Task: estimate the MS-PBEl result for the (1 0 0) surface of LaPdZnGe2 (space group I-4m2, No. 119) (thickness t = 8.4 Å).
Answer: density of states within about 0.2 eV of the Fermi level 0.464 states/eV per atom

Task: estimate the GGA-PBEsol result for vanadium substituting for Ag in chalcopyrite AgAlTe2 (1 of 8 replaced).
Answer: net spin moment of the cell 3.998 μB and largest spin moment on one atom 2.862 μB

Task: estimate the EV93 result for a neutral F vacancy (next to 1 Mg and 1 Mn) in MgMn2P2O8F2 (space group P1) (30-atom cell).
Answer: net spin moment of the cell 17 μB and largest spin moment on one atom 4.451 μB

Q: What does r²SCAN give for the point defect H(i)⁰ in W3B (space group Cmcm, No. 63) (24-site supercell)?
A: The largest shift of a host atom is 0.072 Å.

Task: estimate the rMS-RPBEl result for the point defect As(Sb) in TiPd2Sb (space group P4/mmm, No. 123) (1 of 8 replaced).
Answer: density of states within about 0.4 eV of the Fermi level 0.652 states/eV per atom

Q: What does HISS give for the point defect Se(S) (4-fold site) in Pb2CdS3 (space group Imm2, No. 44) (1 of 15 replaced)?
A: The theoretical widest gap near the Fermi level is 1.377 eV and the theoretical gap between filled and empty levels is 1.377 eV.

Q: What does HSE give for the point defect Sb(Te)⁰ (3-fold site) in a sheet of Bi2Sb2Se3Te3 (20-site supercell)?
A: The net spin moment of the cell is 1 μB and the largest spin moment on one atom is 0.218 μB.

Q: What does r²SCAN+SOC give for As substituting for Cu in Cu2Al3 (space group P-3m1) (1 in 12) (remark: doubtful)?
A: The substitution energy is 1.5 eV.

Task: estimate the mBEEF result for the (11-20) surface of Li4ZnN2 (space group R-3m, No. 166) (thickness t = 3.6 Å).
Answer: theoretical smallest direct gap 1.382 eV

Task: estimate the v2-sregTM result for NbMoN2 (space group P-6m2, No. 187).
Answer: density of states within about 0.4 eV of the Fermi level 0.446 states/eV per atom

Q: What does vdW-DF-C09 give for GaAlSe3 (space group C2/m, No. 12)?
A: The hole mass (harmonic mean over directions) is 1.183 m_e.

Task: estimate the HSE result for Ti5Sn3 (space group P6_3/mcm, No. 193).
Answer: density of states within about 0.4 eV of the Fermi level 0.513 states/eV per atom

Task: estimate the r²SCAN result for In4GaAlAs6 (space group Pm).
Answer: lattice constant a 7.298 Å, lattice constant b 4.219 Å and lattice constant c 10.35 Å

Q: What does GGA-PBEsol give for the (100) surface of Sr2AlBiO6 (space group I4/m) (5.6 Å film)?
A: The ionization potential is 5.2 eV.

Q: What does SevenNet-l3i5 (machine-learned potential) give for a neutral B vacancy in AlBN2 (space group P3m1) (36-atom cell, from the pure elements)?
A: The defect formation energy is 3.9 eV.

Task: estimate the r²SCAN+D3(BJ) result for a two-dimensional structure of Ag2TeI6 (space group P-31m, No. 162) (4-layer).
Answer: ionization potential 5.9 eV

Q: What does HSE06+D3 give for a sheet of InAt3 (space group C2/m) (2 layers)?
A: The theoretical band gap is 2.0 eV.

Task: estimate the HSE result for the (1 1 0) surface of full-Heusler ZrNi2Sn (thickness t = 8.8 Å).
Answer: work function 4.0 eV

Task: estimate the HSE result for the point defect Zn(Ag) in 3R-AgAlO2 (1 of 7 replaced).
Answer: theoretical widest gap near the Fermi level 1.787 eV and theoretical gap between filled and empty levels 0.000 eV
In experiments on undoped AgAlO2 (3-layer polytype, R-3m), the band gap is 3.2 eV (powder, diffuse reflectance).

Q: What does vdW-DF-cx give for Au6In5Bi (space group R32, No. 155) (remark: doubtful: it includes the strain energy of another functional's geometry)?
A: The energy of mixing from AuBi and AuIn in the P63/mmc structure is -0.580 meV/atom.

Task: estimate the rMGGAC result for the point defect W(Ta) (site 1 of 5) in Ta5Nb5C2N3 (space group P3m1, No. 156) (20% W substitution).
Answer: density of states within about 0.4 eV of the Fermi level 0.389 states/eV per atom

Q: What does r²SCAN give for the point defect V(Zr)⁰ (site 4 of 4) in HfZr4Nb2N7 (space group Cm, No. 8) (42-atom supercell, elemental reference states)?
A: The defect formation energy is 2.5 eV.

Q: What does HSE12 give for SrLaNiO4 (space group I4mm, No. 107)?
A: The theoretical band gap is 0.0 eV.

Q: What does rSCAN give for Hg2MgBe2Se3Te2 (space group Cm, No. 8)?
A: The mean electron mass is 0.13 electron masses.

Q: What does r²SCAN give for the (110) surface of Ta5Rh4Pt (space group P4/mmm) (8.0 Å film)?
A: The density of states within about 0.2 eV of the Fermi level is 0.905 states/eV per atom.

Q: What does HSE12 give for the (1 0 0) surface of SrLaGaO4 (space group I4mm, No. 107) (thickness t = 3.8 Å)?
A: The electron affinity is 1.2 eV.

Task: estimate the GGA-PBEsol result for the (0 0 1) surface of LiPoO2Br (space group P2_1/m, No. 11) (thickness t = 14.4 Å).
Answer: surface energy 0.8 J/m²

Task: estimate the GGA-PBEsol result for YScNb2O8 (space group P2).
Answer: energy of formation -3.2 eV per atom

Q: What does r²SCAN+SOC give for the (110) surface of Mg4TiPt5 (space group P4/mmm) (4.1 Å film)?
A: The density of states within about 0.2 eV of the Fermi level is 0.508 states/eV per atom.

Task: estimate the r²SCAN result for CaMgAuAl (space group C2/m, No. 12).
Answer: shortest distance between two atoms 2.615 Å

Q: What does DD-r²SCANH give for ZnS (space group C222)?
A: The theoretical band gap is 2.9 eV.
In the lab, ZnS (phase not stated) shows a band gap of 3.8 eV (n-type).

Q: What does rMS-RPBEl give for the (0001) surface of Ca3InN3 (space group P6_3/m, No. 176) (thickness t = 5.0 Å) (remark: doubtful: it includes the strain energy of another functional's geometry)?
A: The surface energy is 0.5 J/m².